Calculated properties

When ordered Ba0.5Ca0.5NbO3 in P4/mmm, No. 123 (on the lattice of SrCaNb2O6) is calculated with GGA-PBE, the average DOS within approximately ±0.2 eV of the Fermi level is 0.233 states/eV per atom. When rock-salt InSb in Fm-3m is calculated with GGA-PBEsol (remark: without LO-TO splitting), the highest-frequency Γ mode without LO–TO splitting is 110 1/cm. Experimentally, InSb (zinc blende, F-43m) has a highest zone-centre phonon of 180 cm⁻¹ (Raman spectroscopy). When ordered Sc0.625Al0.375N in P2/m, No. 10 (Pm order with 54% unlike pairs) is calculated with MACE-MPA-0 (machine-learned potential) (remark: without LO-TO splitting), the highest-frequency Γ mode without LO–TO splitting is 682 1/cm. We ran GGA-PBE on CoRu3Si4 in Pm (+1.5% uniaxial strain along [100]) and found that its largest Co–ligand distance in the first coordination shell is 2.435 Å and its avg. transverse strain εT is -0.507 %. We ran optB88-vdW on Si5C3 in Cm, No. 8 and found that its atomic volume is 12.5 Å^3/atom. We ran HSE06@PBE on ordered HgBr0.5I0.5 in I4mm, No. 107 and found that its calculated energy gap is 2.57 eV. When ordered Hg0.5Zn0.5Se0.25S0.25Te0.5 in P3m1, No. 156 is calculated with GGA-PBE, the atomic volume is 29.4 Å^3/atom. We ran GGA-PBE on PtAuIn4 in R-3m, No. 166 (remark: doubtful: it includes the strain energy of another functional's geometry) and found that its E_form is -0.35 eV per atom. When Pt4SiHf3 in Pm, No. 6 is calculated with GGA-PBEsol, the E_form is -0.97 eV per atom. We ran MACE-MPA-0 (machine-learned potential) on PtH in Fm-3m (remark: doubtful: the cell is unstable against strain in DFT) and found that its single-crystal elastic constant C11 is 189.7 GPa, its single-crystal elastic constant C12 is 250.5 GPa and its single-crystal elastic constant C44 is 10.45 GPa. We ran GGA-PBEsol on Co2CuAl2 in R-3m, No. 166 and found that its average DOS within approximately ±0.2 eV of the Fermi level is 1.126 states/eV per atom, its spin polarization near EF is -53.04 % and its largest local spin magnetic moment μ_spin is 1.098 μ_B. When B2NP in P3m1, No. 156 is calculated with GGA-PBEsol (remark: doubtful), the single-crystal elastic constant C12 is 92.15 GPa. We ran GGA-PBE on CoAuAl in Pm (at 2.5 GPa) and found that its average DOS within approximately ±0.4 eV of the Fermi level is 0.880 states/eV per atom, its spin polarization near EF is -52.60 % and its largest local spin magnetic moment μ_spin is 1.214 μ_B. We ran r2SCAN meta-GGA on layered perovskite strontium pyroniobate in Cmc2_1, No. 36 (-0.5% biaxial strain in the (100) plane) and found that its cell length a is 3.976 Å, its b-axis lattice constant is 26.77 Å, its c lattice constant is 5.708 Å, its mass density is 5.172 g/cm³, its nearest-neighbor distance averaged over all atoms is 2.013 Å and its min. Nb–1NN distance is 1.818 Å. Measurements on Sr2Nb2O7 (Cmc21) find a = 3.933, b = 26.726, c = 5.683 Å (on the paper's own axes). Measurements on unstrained Sr2Nb2O7 (Cmc21) find a density of 5.206 g/cm³ (from XRD lattice parameters). When magnesium aluminium oxide in Imma, No. 74 (+1.2% biaxial strain in the (010) plane) is calculated with GGA-PBE, the largest O–ligand distance in the first coordination shell is 2.086 Å and the εzz (z normal to the (010) plane) is -0.619 %. We ran GGA-PBEsol on ScGaN2 in P4/mmm and found that its B0 is 210 GPa.